Computed values

[hybrid DFT (HSE06)] BiAgBaS₃ (P2₁/m): calculated band gap = 1.89 eV
[PBEsol+DMFT] CuPdO₂ (R3̄m): calculated band gap = 0.00 eV
[hybrid DFT (HSE06)] Mg6AlGa (P4/mmm), on the lattice of Mg6AlSn: calculated band gap = 0.00 eV
[DFT (LDA)] NbTa₄CN₄ (P3m1): calculated band gap = 0.00 eV
[DD-r²SCANH] Ga₂InScN₄ (I4̄), lattice parameters set to YInGa₂N₄ values: calculated band gap = 2.99 eV
[DFT-PBEsol] AlNaO₂ (P6₃/mmc): calculated band gap = 1.78 eV
[evGW0@PBEsol] SnHf₃O₈ (I4̄2m): calculated band gap = 5.59 eV
[HSE06+D3(BJ)] α-Bi2SeO5 (Aem2), +0.8% biaxial strain in the (100) plane: calculated band gap = 4.05 eV
[hybrid DFT (HSE06)] CdCu₂SiO₄ (C2/m), lattice parameters set to Cu₂ZnSiO₄ values: calculated band gap = 2.48 eV
[hybrid DFT (HSE06)] CuZnLi₂Fr₂Po₄ (C222): calculated band gap = 0.00 eV
[hybrid DFT (HSE06)] KRbSeS (P3m1): calculated band gap = 2.10 eV
[DFT (LDA)] SrCdAsI (R-3m): calculated band gap = 0.49 eV
[TASK] GaSb3STe5 (R3m), at 4 GPa: calculated band gap = 0.00 eV
[AM05] Ga₂RuLi (Fm3̄m): calculated band gap = 0.00 eV
[GFN1-xTB (tight binding)] 10H-SiC (P3m1): calculated band gap = 2.30 eV; vs lab value: SiC (phase not stated): band gap 2.86 eV (single crystal, 300 K, optical absorption)
[CAM-B3LYP] YLi₃As₂ (P3̄m1): calculated band gap = 3.13 eV
[r²SCAN+SOC] AlZn₂Y₃ (P4/mmm): calculated band gap = 0.00 eV
[evGW@r²SCAN] AlGaMgO₄ (R3m), lattice parameters set to MgInAlO₄ values: calculated band gap = 4.98 eV
[hybrid DFT (HSE06)] CuNbO3 (C2/m): calculated band gap = 2.21 eV; vs lab value: band gap 2.0 eV
[DFT-PBEsol] Ag2HgGeS3Se (Cm): calculated band gap = 0.00 eV
[hybrid DFT (HSE06)] CuScLaSi₂ (I4̄m2): calculated band gap = 0.00 eV
[hybrid DFT (HSE06)] Ga₂Ru (Fddd), under biaxial strain of +2.25% in the (001) plane: calculated band gap = 0.73 eV; vs lab value: unstrained Ga2Ru (Fddd): band gap 0.42 eV (thermal gap)
[TASK] Mg2CdZnTe4 (I-42m): calculated band gap = 2.95 eV
[hybrid DFT (HSE06)] chalcopyrite GaCuTe₂: calculated band gap = 1.31 eV; vs lab value: band gap 1.24 eV (300 K, p-type)
[hybrid DFT (HSE06)] RuPdO4 (Cmmm): calculated band gap = 0.00 eV
[HSEsol] Sr2MnMgO2Se2 (Cm): calculated band gap = 3.10 eV
[DFT-PBEsol] fcc Pt, +1% strain applied along the [111] axis: calculated band gap = 0.00 eV; vs lab value: unstrained Pt (Fm-3m): band gap 0 eV (a metal, no gap)
[DFT (r2SCAN)] B1 ZrN, +1.6% equibiaxial strain in (110), other strain components zero: calculated band gap = 0.00 eV; vs lab value: unstrained ZrN (Fm-3m): band gap 0 eV (a metal, no gap)
[hybrid DFT (HSE06)] Al₂V₃Ti₃C₄ (P3̄m1): calculated band gap = 0.00 eV
[DFT (r2SCAN)] Ga₂In₅P₃As₄ (R3m): calculated band gap = 0.29 eV
[LDA (VWN)] Al₃Ga₂Zr (P4̄m2): calculated band gap = 0.00 eV
[DFT (r2SCAN)] GaAl6Sb7 (R3m): calculated band gap = 1.04 eV